Relaxed structures from a DFT study of Cu on Sb's site in Sb2Se3 (Pnma)

They can include metastable forms and reference structures, such as a clean host or a free molecule. Learned potentials proposed many of the starting structures, and made any amorphous part.

A periodic cell (CuSb47Se72, charge +3, atomic moments summing to 0.7 μB), relaxed in r2SCAN+rVV10:
120
Lattice="0 11.9659 11.609 0 11.9659 -11.609 -12.0115 0 11.609" pbc="T T T"
Se -0.667 10.966 -7.274
Se -0.672 14.939 -7.29
Sb -1.73 8.947 -5.382
Sb -1.759 12.964 -5.363
Sb -6.347 10.927 -3.867
Se -2.478 6.921 -3.552
Se -2.579 10.945 -3.566
Se -2.544 14.984 -3.542
Se -8.572 10.966 -2.308
Sb -0.419 10.967 -2.075
Sb -0.377 18.961 -1.975
Sb -0.387 2.969 -1.924
Sb -0.355 6.97 -1.88
Sb -0.38 14.959 -1.946
Se -5.401 8.952 -1.472
Se -5.377 12.924 -1.479
Se -5.367 16.936 -1.48
Se -1.575 4.969 -0.575
Sb -7.869 8.967 -0.59
Se -1.547 8.957 -0.616
Se -1.571 12.974 -0.638
Se -1.562 16.981 -0.616
Se -1.578 20.954 -0.622
Sb -7.791 12.947 -0.478
Sb -4.283 6.921 0.388
Sb -4.3 10.906 0.428
Sb -4.278 14.94 0.366
Sb -4.242 18.993 0.462
Se -10.522 10.975 0.592
Se -6.729 6.919 1.448
Se -6.646 14.927 1.487
Se -6.659 10.947 1.553
Sb -11.675 12.96 1.986
Se -3.517 12.929 2.249
Se -3.531 4.98 2.296
Se -3.572 8.876 2.251
Se -3.488 16.908 2.253
Se -3.47 20.909 2.318
Se -3.473 1.001 2.384
Se -9.497 9.014 3.534
Se -9.51 12.947 3.548
Sb -5.796 12.86 3.534
Se -9.471 16.916 3.569
Sb -5.653 16.991 3.728
Sb -5.727 4.925 3.86
Sb -5.688 8.908 3.887
Sb -5.646 20.873 3.944
Se -0.618 14.951 4.239
Se -0.608 7.001 4.251
Se -0.613 10.973 4.266
Se -0.641 18.964 4.307
Se -4.576 10.948 5.144
Se -4.476 14.919 5.074
Se -4.503 3.011 5.244
Se -4.506 6.96 5.245
Se -4.451 18.829 5.248
Sb -10.256 7.014 5.313
Sb -10.297 14.964 5.341
Se -4.48 22.894 5.257
Sb -10.291 10.965 5.361
Sb -10.277 18.936 5.39
Sb -1.745 8.978 6.224
Sb -1.725 12.968 6.244
Sb -1.746 16.977 6.243
Sb -1.772 4.966 6.287
Se -7.561 0.969 6.448
Se -7.574 4.984 6.502
Se -7.601 8.985 6.509
Se -7.535 20.854 6.471
Se -7.604 13.003 6.561
Se -7.603 16.803 6.639
Se -11.319 4.96 7.233
Se -11.376 8.966 7.318
Se -11.41 12.953 7.334
Sb -5.956 14.897 7.309
Se -11.38 16.975 7.288
Sb -6.238 10.972 7.622
Sb -6.34 2.964 7.787
Sb -6.33 6.97 7.788
Sb -6.35 18.851 7.87
Se -2.529 7.006 8.044
Se -2.539 10.979 8.013
Se -2.513 14.964 8.031
Se -8.493 10.869 9.282
Se -8.541 2.971 9.36
Se -8.518 6.997 9.407
Se -8.547 18.902 9.398
Sb -0.395 10.979 9.655
Se -5.331 8.981 10.214
Se -5.526 12.879 10.247
Se -5.394 16.847 10.175
Se -7.857 12.812 10.577
Se -1.63 12.959 10.973
Sb -7.768 4.941 11.155
Sb -7.716 8.869 11.218
Sb -7.638 16.985 11.435
Se -10.5 2.959 12.217
Se -10.515 11.033 12.175
Sb -4.291 11.007 12.188
Sb -4.319 14.938 12.232
Se -10.465 14.975 12.192
Se -10.478 18.976 12.213
Se -10.484 6.956 12.264
Cu -8.448 12.128 12.821
Se -6.637 6.946 13.134
Se -6.717 14.918 13.25
Se -6.578 10.82 13.427
Sb -11.647 16.957 13.544
Sb -11.646 4.967 13.618
Sb -11.704 13.029 13.591
Sb -11.681 20.95 13.58
Sb -11.606 8.959 13.708
Se -9.435 12.905 15.017
Se -9.423 8.957 15.179
Se -9.486 16.986 15.156
Sb -5.684 12.925 15.53
Sb -10.254 10.969 16.948
Sb -10.323 15.062 17.018
Se -11.361 8.994 18.867
Se -11.357 12.976 18.886

A periodic cell (CuSb23Se36, charge +4), relaxed in HSE06:
60
Lattice="0 0 -11.609 0 -11.9659 0 -12.0115 0 0" pbc="T T T"
Sb -4.293 -4.88 -11.277
Se -10.505 -8.938 -11.073
Sb -4.359 -8.852 -11.101
Se -10.595 -0.862 -11.125
Sb -4.323 -0.891 -11.106
Se -10.488 -4.922 -10.996
Cu -8.515 -11.897 -10.442
Se -6.721 -4.918 -10.187
Se -6.695 -8.907 -10.012
Se -6.547 -1.023 -9.763
Sb -11.764 -10.83 -9.687
Sb -11.644 -6.949 -9.713
Sb -11.648 -2.964 -9.581
Se -3.549 -6.896 -9.397
Se -3.572 -2.969 -9.396
Se -3.499 -10.875 -9.324
Se -9.5 -11.069 -8.322
Se -9.506 -6.936 -8.108
Se -9.479 -2.902 -8.115
Sb -5.711 -11.006 -7.931
Sb -5.697 -6.904 -7.885
Sb -5.624 -3.042 -7.627
Se -0.617 -8.951 -7.435
Se -0.588 -4.884 -7.43
Se -0.638 -0.928 -7.362
Se -4.468 -8.845 -6.504
Se -4.448 -5.013 -6.373
Sb -10.251 -4.914 -6.368
Se -4.518 -0.958 -6.43
Sb -10.348 -8.806 -6.283
Sb -10.3 -0.979 -6.319
Sb -1.684 -2.94 -5.475
Sb -1.684 -10.892 -5.425
Sb -1.71 -6.903 -5.376
Se -7.552 -10.912 -5.141
Se -7.539 -2.995 -5.129
Se -7.612 -7.064 -4.964
Se -11.273 -6.958 -4.471
Se -11.334 -2.919 -4.417
Se -11.372 -10.896 -4.337
Sb -5.993 -8.979 -4.302
Sb -6.227 -0.962 -4.043
Sb -6.368 -5.006 -3.756
Se -2.526 -0.953 -3.7
Se -2.471 -8.867 -3.647
Se -2.394 -4.967 -3.65
Se -8.531 -1.033 -2.442
Se -8.535 -4.932 -2.193
Sb -0.459 -0.894 -2.112
Sb -0.406 -8.891 -1.953
Sb -0.357 -4.904 -1.921
Se -5.379 -2.884 -1.453
Se -5.604 -11.005 -1.417
Se -5.42 -6.968 -1.44
Se -7.897 -11.15 -1.085
Se -1.654 -10.875 -0.762
Se -1.581 -2.915 -0.723
Se -1.596 -6.865 -0.65
Sb -7.808 -2.987 -0.599
Sb -7.636 -6.839 -0.161

A periodic cell (CuSb23Se36, charge +3, net moment 1 μB), relaxed in HSE06 with forces of up to 0.14 eV/Å left:
60
Lattice="0 0 -11.609 0 -11.9659 0 -12.0115 0 0" pbc="T T T"
Sb -4.313 -5.229 -11.277
Sb -4.451 -9.229 -11.149
Se -10.563 -8.856 -11.06
Sb -4.35 -1.217 -11.128
Se -10.33 -0.753 -11.082
Se -10.471 -4.897 -11.025
Cu -8.272 -11.246 -10.468
Se -6.732 -5.139 -10.21
Se -6.798 -9.236 -9.996
Se -6.672 -1.241 -10.001
Sb -11.658 -10.829 -9.664
Sb -11.66 -6.871 -9.664
Sb -11.477 -2.842 -9.64
Se -3.667 -7.143 -9.423
Se -3.543 -3.173 -9.413
Se -3.541 -11.162 -9.342
Se -9.445 -10.888 -8.224
Se -9.509 -6.866 -8.108
Se -9.393 -2.853 -8.067
Sb -5.72 -11.078 -7.925
Sb -5.663 -3.201 -7.866
Sb -5.704 -7.094 -7.706
Se -0.607 -8.88 -7.422
Se -0.563 -4.8 -7.416
Se -0.608 -0.87 -7.385
Se -4.544 -9.095 -6.473
Se -4.475 -1.171 -6.514
Se -4.495 -5.139 -6.419
Sb -10.31 -8.744 -6.302
Sb -10.243 -4.865 -6.334
Sb -10.297 -0.909 -6.293
Sb -1.649 -2.859 -5.461
Sb -1.677 -10.806 -5.443
Sb -1.702 -6.809 -5.435
Se -7.539 -11.269 -5.107
Se -7.578 -7.203 -5.1
Se -7.57 -3.145 -5.024
Se -11.302 -6.879 -4.47
Se -11.377 -10.836 -4.354
Se -11.3 -2.855 -4.412
Sb -5.971 -1.22 -4.295
Sb -6.242 -9.201 -4.021
Se -2.499 -8.802 -3.692
Sb -6.369 -5.174 -3.75
Se -2.413 -4.869 -3.674
Se -2.494 -0.884 -3.692
Se -8.493 -9.207 -2.358
Se -8.522 -5.251 -2.195
Sb -0.43 -0.811 -2.087
Sb -0.442 -8.825 -2.006
Sb -0.367 -4.827 -1.959
Se -5.503 -11.152 -1.512
Se -5.41 -7.201 -1.454
Se -5.444 -3.147 -1.491
Se -7.827 -11.235 -1.28
Se -1.621 -10.808 -0.722
Se -1.577 -6.785 -0.66
Se -1.512 -2.827 -0.679
Sb -7.806 -7.264 -0.482
Sb -7.71 -3.372 -0.309

A periodic cell (CuSb23Se36, charge +2), relaxed in HSE06 with forces of up to 0.10 eV/Å left:
60
Lattice="0 0 -11.609 0 -11.9659 0 -12.0115 0 0" pbc="T T T"
Sb -4.372 -9.121 -11.162
Sb -4.293 -5.119 -11.241
Se -10.536 -8.935 -11.072
Sb -4.372 -1.13 -11.128
Se -10.493 -0.975 -11.12
Se -10.495 -4.971 -11.05
Cu -7.924 -11.084 -10.338
Se -6.716 -5.077 -10.189
Se -6.665 -9.01 -9.976
Se -6.688 -1.175 -9.99
Sb -11.632 -10.955 -9.711
Sb -11.649 -6.962 -9.673
Sb -11.613 -2.936 -9.722
Se -3.565 -6.992 -9.399
Se -3.563 -3.084 -9.386
Se -3.532 -11.09 -9.349
Se -9.467 -10.943 -8.227
Se -9.511 -6.928 -8.112
Se -9.499 -2.947 -8.125
Sb -5.694 -10.992 -7.908
Sb -5.682 -3.137 -7.832
Sb -5.629 -7.019 -7.733
Se -0.602 -8.936 -7.404
Se -0.602 -4.917 -7.361
Se -0.613 -0.927 -7.402
Se -4.507 -9.02 -6.456
Se -4.494 -1.09 -6.494
Se -4.49 -5.033 -6.381
Sb -10.283 -0.975 -6.359
Sb -10.292 -8.861 -6.32
Sb -10.266 -4.927 -6.325
Sb -1.696 -6.876 -5.469
Sb -1.67 -2.925 -5.456
Sb -1.683 -10.876 -5.422
Se -7.554 -11.178 -5.115
Se -7.577 -7.135 -5.082
Se -7.579 -3.072 -5.023
Se -11.329 -6.953 -4.455
Se -11.368 -10.909 -4.371
Se -11.321 -2.916 -4.426
Sb -6.006 -1.138 -4.278
Sb -6.256 -9.129 -3.991
Se -2.505 -8.884 -3.684
Sb -6.375 -5.111 -3.739
Se -2.44 -4.923 -3.685
Se -2.498 -0.939 -3.688
Se -8.474 -9.174 -2.325
Se -8.525 -5.193 -2.184
Sb -0.442 -8.895 -2.031
Sb -0.385 -4.898 -2.006
Sb -0.434 -0.897 -2.032
Se -5.479 -3.059 -1.472
Se -5.475 -11.041 -1.45
Se -5.401 -7.114 -1.444
Se -7.808 -11.163 -1.173
Se -1.631 -10.869 -0.72
Se -1.578 -6.858 -0.688
Se -1.582 -2.921 -0.705
Sb -7.792 -7.233 -0.453
Sb -7.743 -3.336 -0.296

A periodic cell (CuSb23Se36, charge +1, net moment 1 μB), relaxed in HSE06 with forces of up to 0.12 eV/Å left:
60
Lattice="0 0 -11.609 0 -11.9659 0 -12.0115 0 0" pbc="T T T"
Sb -4.309 -4.88 -11.286
Sb -4.134 -8.839 -11.07
Se -10.431 -8.989 -11.015
Se -10.476 -4.983 -10.995
Se -10.492 -1.016 -10.979
Sb -4.362 -0.949 -11.012
Se -6.785 -0.89 -10.164
Se -6.621 -4.989 -10.066
Se -6.493 -8.89 -9.958
Sb -11.615 -10.965 -9.659
Sb -11.587 -7.007 -9.667
Sb -11.656 -3.002 -9.645
Se -3.588 -2.841 -9.359
Se -3.504 -10.973 -9.293
Se -3.429 -6.88 -9.319
Se -9.532 -10.961 -8.037
Se -9.503 -6.966 -8.036
Sb -5.681 -6.85 -7.998
Se -9.544 -2.979 -8.038
Sb -5.703 -11.038 -7.842
Sb -5.694 -2.931 -7.658
Se -0.656 -8.945 -7.311
Se -0.655 -4.969 -7.29
Se -0.646 -0.968 -7.299
Se -4.506 -8.964 -6.55
Se -4.481 -4.873 -6.48
Se -4.543 -0.935 -6.371
Sb -10.32 -8.974 -6.262
Sb -10.313 -4.963 -6.257
Sb -10.309 -1 -6.264
Sb -1.727 -10.949 -5.389
Sb -1.73 -6.944 -5.41
Sb -1.746 -2.972 -5.397
Se -7.586 -10.986 -5.166
Se -7.613 -7.081 -5.079
Se -7.545 -3.035 -5.149
Se -11.389 -10.95 -4.338
Sb -6.056 -9.019 -4.348
Se -11.409 -6.953 -4.346
Se -11.404 -2.972 -4.339
Sb -6.425 -5.047 -3.768
Sb -6.482 -1.021 -3.791
Se -2.505 -8.936 -3.613
Se -2.533 -4.954 -3.612
Se -2.526 -0.96 -3.607
Se -8.543 -5.114 -2.236
Se -8.636 -1.089 -2.234
Sb -0.422 -8.922 -2.008
Sb -0.426 -4.921 -2.032
Sb -0.428 -0.941 -2.017
Se -7.71 -9.584 -1.674
Se -5.604 -10.607 -1.513
Se -5.441 -3.026 -1.488
Se -5.289 -6.936 -1.329
Se -1.573 -10.902 -0.665
Se -1.569 -2.936 -0.653
Se -1.547 -6.922 -0.642
Sb -7.9 -3.096 -0.634
Cu -7.557 -11.686 -0.502
Sb -7.566 -7.141 -0.117

A periodic cell (CuSb23Se36), relaxed in HSE06:
60
Lattice="0 0 -11.609 0 -11.9659 0 -12.0115 0 0" pbc="T T T"
Sb -4.301 -4.88 -11.216
Sb -4.142 -8.851 -11.097
Se -10.424 -8.976 -11
Se -10.489 -4.987 -10.989
Se -10.515 -1.042 -10.985
Sb -4.423 -0.914 -11.011
Se -6.607 -4.987 -10.064
Se -6.786 -0.866 -10.05
Se -6.481 -8.9 -9.978
Sb -11.611 -10.97 -9.672
Sb -11.618 -7.008 -9.68
Sb -11.696 -3.005 -9.672
Se -3.549 -2.824 -9.368
Se -3.495 -10.937 -9.292
Se -3.402 -6.893 -9.318
Se -9.582 -2.986 -8.055
Se -9.534 -10.968 -8.038
Se -9.533 -6.96 -8.046
Sb -5.643 -6.882 -7.949
Sb -5.681 -10.996 -7.819
Sb -5.669 -2.943 -7.724
Se -0.663 -8.947 -7.314
Se -0.668 -4.96 -7.28
Se -0.658 -0.965 -7.307
Se -4.466 -4.877 -6.471
Se -4.533 -8.923 -6.447
Se -4.551 -0.933 -6.38
Sb -10.326 -8.975 -6.267
Sb -10.315 -4.973 -6.264
Sb -10.32 -1.011 -6.275
Sb -1.746 -10.947 -5.39
Sb -1.745 -6.943 -5.415
Sb -1.756 -2.97 -5.404
Se -7.55 -3.044 -5.197
Se -7.602 -10.976 -5.143
Se -7.655 -7.028 -5.106
Se -11.416 -6.957 -4.352
Se -11.402 -10.946 -4.347
Se -11.416 -2.969 -4.342
Sb -6.171 -8.989 -4.186
Sb -6.459 -5.024 -3.789
Sb -6.509 -1.04 -3.775
Se -2.496 -8.937 -3.612
Se -2.517 -4.952 -3.61
Se -2.526 -0.953 -3.6
Se -8.542 -5.097 -2.207
Se -8.647 -1.125 -2.242
Sb -0.405 -8.922 -2.021
Sb -0.402 -4.92 -2.037
Sb -0.413 -0.94 -2.023
Se -7.701 -9.573 -1.688
Se -5.544 -10.625 -1.582
Se -5.431 -3 -1.461
Se -5.248 -6.921 -1.364
Se -1.551 -10.894 -0.663
Se -1.527 -6.918 -0.659
Se -1.562 -2.932 -0.67
Cu -7.432 -11.849 -0.558
Sb -7.875 -3.078 -0.596
Sb -7.532 -7.207 -0.211

A periodic cell (CuSb23Se36, charge -1, net moment 1 μB), relaxed in HSE06:
60
Lattice="0 0 -11.609 0 -11.9659 0 -12.0115 0 0" pbc="T T T"
Sb -4.293 -0.865 -11.381
Sb -4.23 -8.958 -11.246
Sb -4.267 -4.889 -11.066
Se -10.456 -8.997 -10.927
Se -10.492 -5.024 -10.929
Se -10.491 -1.07 -10.92
Se -6.736 -0.703 -10.542
Se -6.517 -8.917 -10.051
Se -6.626 -4.969 -10.055
Sb -11.634 -11.007 -9.618
Sb -11.658 -7.023 -9.632
Sb -11.692 -3.032 -9.618
Se -3.478 -11.004 -9.446
Se -3.562 -2.868 -9.387
Se -3.409 -6.865 -9.337
Se -9.531 -10.987 -8.002
Se -9.551 -6.988 -8.005
Sb -5.611 -6.978 -7.96
Se -9.576 -3.013 -8.012
Sb -5.557 -10.952 -7.808
Sb -5.619 -2.955 -7.742
Se -0.657 -8.979 -7.254
Se -0.66 -0.992 -7.26
Se -0.662 -4.986 -7.244
Se -4.483 -8.972 -6.478
Se -4.557 -4.889 -6.407
Se -4.476 -0.952 -6.38
Sb -10.299 -8.995 -6.233
Sb -10.309 -5.004 -6.22
Sb -10.31 -1.024 -6.232
Sb -1.75 -10.954 -5.353
Sb -1.755 -6.967 -5.375
Sb -1.766 -2.99 -5.362
Se -7.572 -10.993 -5.153
Se -7.624 -7.082 -5.093
Se -7.61 -3.022 -5.145
Se -11.403 -10.975 -4.303
Se -11.414 -6.98 -4.334
Se -11.415 -2.991 -4.312
Sb -6.421 -9.025 -3.765
Sb -6.501 -5.05 -3.765
Sb -6.534 -1.048 -3.771
Se -2.473 -8.954 -3.56
Se -2.511 -4.979 -3.565
Se -2.492 -0.985 -3.552
Se -8.566 -5.054 -2.16
Se -8.638 -0.993 -2.164
Se -8.355 -9.27 -1.984
Sb -0.34 -8.931 -2.005
Sb -0.378 -4.954 -2
Sb -0.348 -0.979 -2.025
Se -5.099 -10.835 -1.519
Se -5.362 -6.978 -1.467
Se -5.434 -3.004 -1.52
Cu -7.371 -11.253 -0.898
Se -1.436 -10.925 -0.631
Se -1.509 -6.948 -0.639
Se -1.52 -2.962 -0.646
Sb -7.784 -2.934 -0.457
Sb -7.678 -7.137 -0.363

A periodic cell (CuSb23Se36, charge -2), relaxed in HSE06:
60
Lattice="0 0 -11.609 0 -11.9659 0 -12.0115 0 0" pbc="T T T"
Sb -4.338 -9.016 -11.307
Sb -4.332 -0.884 -11.318
Sb -4.199 -4.937 -11.001
Se -10.479 -9.013 -10.916
Se -10.493 -5.048 -10.917
Se -10.498 -1.089 -10.908
Se -6.571 -8.941 -10.069
Se -6.593 -0.948 -10.133
Se -6.573 -4.959 -10.041
Sb -11.649 -11.025 -9.612
Sb -11.677 -7.042 -9.614
Sb -11.692 -3.053 -9.603
Se -3.457 -10.955 -9.438
Se -3.366 -6.896 -9.333
Se -3.399 -2.985 -9.325
Se -9.537 -11.005 -8.005
Se -9.56 -7.011 -8.008
Se -9.565 -3.037 -8.01
Sb -5.545 -10.921 -7.859
Sb -5.534 -6.963 -7.886
Sb -5.548 -2.939 -7.83
Se -0.653 -8.997 -7.251
Se -0.652 -1.012 -7.262
Se -0.651 -5.007 -7.241
Se -4.471 -8.954 -6.427
Se -4.521 -4.926 -6.359
Se -4.478 -0.931 -6.411
Sb -10.295 -9.026 -6.229
Sb -10.297 -5.035 -6.208
Sb -10.302 -1.047 -6.229
Sb -1.757 -6.979 -5.365
Sb -1.759 -3.013 -5.374
Sb -1.761 -10.972 -5.344
Se -7.581 -6.979 -5.195
Se -7.595 -3.011 -5.17
Se -7.627 -10.979 -5.139
Se -11.401 -10.993 -4.313
Se -11.403 -7.005 -4.323
Se -11.404 -3.01 -4.324
Sb -6.481 -4.999 -3.804
Sb -6.561 -8.958 -3.744
Sb -6.569 -1.026 -3.731
Se -2.473 -8.971 -3.555
Se -2.482 -4.989 -3.56
Se -2.477 -1.012 -3.559
Se -8.624 -8.946 -2.136
Se -8.536 -4.977 -2.142
Se -8.63 -0.99 -2.12
Sb -0.329 -8.949 -1.999
Sb -0.345 -4.971 -1.992
Sb -0.339 -0.997 -2.01
Cu -7.461 -10.96 -1.471
Se -5.097 -10.923 -1.508
Se -5.401 -6.986 -1.492
Se -5.411 -2.943 -1.484
Se -1.504 -6.955 -0.653
Se -1.511 -2.981 -0.652
Se -1.435 -10.95 -0.63
Sb -7.732 -7.033 -0.415
Sb -7.713 -2.854 -0.351

A periodic cell (CuSb23Se36, charge -4), relaxed in HSE06 with forces of up to 0.11 eV/Å left:
60
Lattice="0 0 -11.609 0 -11.9659 0 -12.0115 0 0" pbc="T T T"
Sb -4.413 -8.982 -11.363
Sb -4.301 -0.867 -11.264
Se -10.47 -5.08 -11.075
Se -10.352 -0.991 -11.069
Se -10.461 -8.934 -11.008
Sb -4.193 -4.954 -10.945
Se -6.615 -0.951 -10.155
Sb -0.218 -2.466 -10.079
Sb -0.225 -11.467 -10.032
Se -6.602 -8.959 -10.033
Se -6.573 -4.969 -9.979
Sb -11.676 -6.992 -9.904
Se -3.49 -10.98 -9.414
Se -3.371 -6.913 -9.302
Se -3.45 -2.963 -9.292
Se -9.598 -11.013 -8.072
Se -9.549 -6.967 -8.067
Se -9.609 -2.978 -8.056
Sb -5.545 -6.97 -7.87
Sb -5.582 -10.928 -7.807
Sb -5.606 -2.964 -7.745
Se -0.679 -8.97 -7.167
Se -0.676 -4.965 -7.133
Se -0.652 -0.99 -7.053
Sb -10.243 -9.051 -6.404
Se -4.434 -8.984 -6.439
Sb -10.243 -4.963 -6.37
Se -4.492 -4.929 -6.36
Sb -10.161 -1.013 -6.365
Se -4.461 -0.944 -6.388
Sb -1.714 -10.904 -5.34
Sb -1.726 -3.041 -5.335
Se -7.515 -7.011 -5.153
Sb -1.718 -6.956 -5.209
Se -7.555 -10.994 -5.106
Se -7.51 -3.026 -5.111
Se -11.393 -10.93 -4.195
Se -11.382 -6.966 -4.172
Se -11.409 -2.998 -4.175
Sb -6.473 -8.965 -3.722
Sb -6.404 -5.036 -3.724
Sb -6.454 -1.039 -3.745
Se -2.487 -0.98 -3.528
Se -2.459 -8.947 -3.437
Se -2.469 -4.972 -3.438
Sb -0.202 -0.983 -2.336
Se -8.513 -5.017 -2.166
Se -8.582 -9.004 -2.142
Se -8.544 -0.99 -2.136
Sb -0.22 -8.889 -1.94
Sb -0.215 -5.011 -1.934
Se -5.153 -10.932 -1.46
Se -5.452 -7.005 -1.458
Se -5.381 -2.978 -1.485
Cu -7.525 -10.976 -1.302
Se -1.498 -10.976 -0.711
Se -1.533 -2.921 -0.741
Se -1.509 -6.952 -0.607
Sb -7.898 -7.071 -0.396
Sb -7.674 -2.856 -0.337

A periodic cell (CuSb23Se36, net moment 2 μB), relaxed in HSE06:
60
Lattice="0 0 -11.609 0 -11.9659 0 -12.0115 0 0" pbc="T T T"
Sb -4.218 -8.991 -11.335
Sb -4.265 -0.937 -11.294
Sb -4.295 -4.963 -11.119
Se -10.45 -8.998 -10.932
Se -10.496 -5.033 -10.942
Se -10.475 -1.071 -10.925
Se -6.658 -9.203 -10.419
Se -6.668 -0.801 -10.33
Se -6.633 -4.992 -10.058
Sb -11.607 -11.008 -9.598
Sb -11.646 -7.025 -9.616
Sb -11.665 -3.037 -9.612
Se -3.488 -10.948 -9.453
Se -3.539 -7.02 -9.401
Se -3.55 -2.936 -9.385
Se -9.5 -10.99 -7.999
Se -9.538 -6.994 -8.006
Se -9.548 -3.023 -8.011
Sb -5.561 -10.943 -7.788
Sb -5.633 -6.969 -7.825
Sb -5.662 -2.957 -7.827
Se -0.635 -8.981 -7.252
Se -0.636 -0.998 -7.26
Se -0.65 -4.991 -7.245
Se -4.587 -4.957 -6.467
Se -4.448 -8.943 -6.438
Se -4.471 -0.968 -6.448
Sb -10.285 -9 -6.226
Sb -10.297 -5.013 -6.225
Sb -10.286 -1.036 -6.23
Sb -1.715 -10.956 -5.352
Sb -1.736 -6.97 -5.352
Sb -1.733 -2.979 -5.351
Se -7.523 -10.981 -5.137
Se -7.601 -7.045 -5.08
Se -7.613 -2.936 -5.086
Se -11.376 -10.977 -4.3
Se -11.394 -6.984 -4.314
Se -11.389 -3.001 -4.319
Sb -6.371 -9.001 -3.787
Sb -6.41 -0.99 -3.755
Sb -6.52 -4.989 -3.734
Se -2.464 -8.97 -3.552
Se -2.511 -4.975 -3.567
Se -2.468 -0.981 -3.549
Se -8.583 -4.971 -2.157
Se -8.346 -9.235 -2.012
Sb -0.329 -8.937 -2.003
Sb -0.387 -4.956 -1.986
Sb -0.337 -0.976 -1.988
Se -8.378 -0.763 -1.973
Se -5.127 -10.959 -1.573
Se -5.387 -6.955 -1.488
Se -5.4 -2.998 -1.461
Se -1.435 -10.93 -0.622
Se -1.515 -6.956 -0.637
Se -1.527 -2.949 -0.632
Cu -7.35 -10.988 -0.487
Sb -7.728 -7.108 -0.405
Sb -7.747 -2.901 -0.383

A periodic cell (CuSb23Se36, charge +4), relaxed in DD-RSH-CAM:
60
Lattice="0 0 -11.609 0 -11.9659 0 -12.0115 0 0" pbc="T T T"
Sb -4.304 -5.014 -11.274
Sb -4.394 -9.012 -11.131
Se -10.486 -8.897 -11.057
Sb -4.368 -1.032 -11.121
Se -10.465 -4.873 -10.984
Se -10.412 -0.794 -11.024
Cu -8.344 -11.267 -10.487
Se -6.728 -5.021 -10.192
Se -6.777 -9.034 -10.066
Se -6.631 -1.048 -9.865
Sb -11.731 -10.822 -9.714
Sb -11.633 -6.884 -9.657
Sb -11.605 -2.872 -9.612
Se -3.589 -7.032 -9.416
Se -3.563 -3.095 -9.414
Se -3.497 -10.961 -9.346
Se -9.536 -10.878 -8.184
Se -9.495 -6.886 -8.082
Se -9.474 -2.868 -8.073
Sb -5.713 -11.107 -7.961
Sb -5.697 -6.954 -7.832
Sb -5.656 -3.082 -7.716
Se -0.662 -8.875 -7.392
Se -0.629 -4.857 -7.425
Se -0.657 -0.882 -7.355
Se -4.46 -8.913 -6.493
Se -4.51 -1.051 -6.464
Se -4.483 -5.057 -6.398
Sb -10.334 -8.81 -6.309
Sb -10.303 -4.857 -6.321
Sb -10.319 -0.903 -6.296
Sb -1.677 -10.853 -5.394
Sb -1.702 -6.872 -5.361
Sb -1.707 -2.881 -5.403
Se -7.544 -11.013 -5.218
Se -7.564 -3.072 -5.169
Se -7.638 -7.136 -4.982
Se -11.314 -6.891 -4.371
Se -11.335 -2.878 -4.38
Se -11.344 -10.861 -4.326
Sb -6.015 -9.057 -4.32
Sb -6.24 -1.056 -4.088
Sb -6.413 -5.073 -3.752
Se -2.482 -8.853 -3.61
Se -2.454 -4.899 -3.609
Se -2.501 -0.909 -3.633
Se -8.514 -1.026 -2.438
Se -8.567 -4.938 -2.19
Sb -0.385 -8.843 -1.962
Sb -0.406 -0.869 -2.018
Sb -0.371 -4.875 -1.944
Se -5.494 -11.077 -1.531
Se -5.457 -7.057 -1.483
Se -5.378 -2.973 -1.472
Se -7.798 -11.028 -1.305
Se -1.611 -10.842 -0.703
Se -1.567 -2.864 -0.672
Se -1.595 -6.839 -0.649
Sb -7.805 -2.986 -0.57
Sb -7.675 -6.908 -0.201

A periodic cell (CuSb23Se36, charge +4), relaxed in DD-RSH-CAM:
60
Lattice="0 0 -11.609 0 -11.9659 0 -12.0115 0 0" pbc="T T T"
Sb -4.32 -5.018 -11.266
Sb -4.45 -9.056 -11.134
Se -10.509 -8.905 -11.067
Sb -4.361 -1.034 -11.128
Se -10.439 -0.787 -11.061
Se -10.482 -4.894 -10.992
Cu -8.374 -11.244 -10.467
Se -6.743 -5.032 -10.187
Se -6.833 -9.073 -10.052
Se -6.633 -1.071 -9.869
Sb -11.732 -10.831 -9.694
Sb -11.645 -6.891 -9.661
Sb -11.597 -2.893 -9.591
Se -3.616 -7.069 -9.421
Se -3.568 -3.12 -9.411
Se -3.499 -10.976 -9.34
Se -9.527 -10.878 -8.204
Se -9.493 -6.867 -8.101
Se -9.445 -2.865 -8.091
Sb -5.697 -11.107 -7.935
Sb -5.692 -6.967 -7.813
Sb -5.65 -3.09 -7.709
Se -0.625 -8.87 -7.385
Se -0.603 -4.837 -7.449
Se -0.622 -0.881 -7.361
Se -4.455 -8.926 -6.482
Se -4.495 -5.071 -6.378
Se -4.506 -1.065 -6.446
Sb -10.308 -8.757 -6.262
Sb -10.275 -4.857 -6.341
Sb -10.281 -0.93 -6.288
Sb -1.64 -10.848 -5.419
Sb -1.703 -6.859 -5.378
Sb -1.692 -2.871 -5.43
Se -7.536 -11 -5.202
Se -7.554 -3.072 -5.153
Se -7.629 -7.124 -4.971
Se -11.299 -6.881 -4.413
Se -11.318 -2.871 -4.403
Se -11.322 -10.856 -4.328
Sb -6.015 -9.055 -4.298
Sb -6.247 -1.054 -4.058
Sb -6.391 -5.069 -3.74
Se -2.5 -0.897 -3.664
Se -2.473 -8.843 -3.641
Se -2.437 -4.88 -3.624
Se -8.522 -1.035 -2.434
Se -8.566 -4.937 -2.189
Sb -0.4 -0.849 -2.057
Sb -0.396 -8.849 -1.954
Sb -0.368 -4.854 -1.925
Se -5.517 -11.085 -1.481
Se -5.478 -7.076 -1.475
Se -5.381 -2.976 -1.456
Se -7.847 -10.99 -1.301
Se -1.639 -10.841 -0.728
Se -1.603 -6.835 -0.656
Se -1.548 -2.845 -0.671
Sb -7.803 -2.979 -0.546
Sb -7.712 -6.869 -0.234
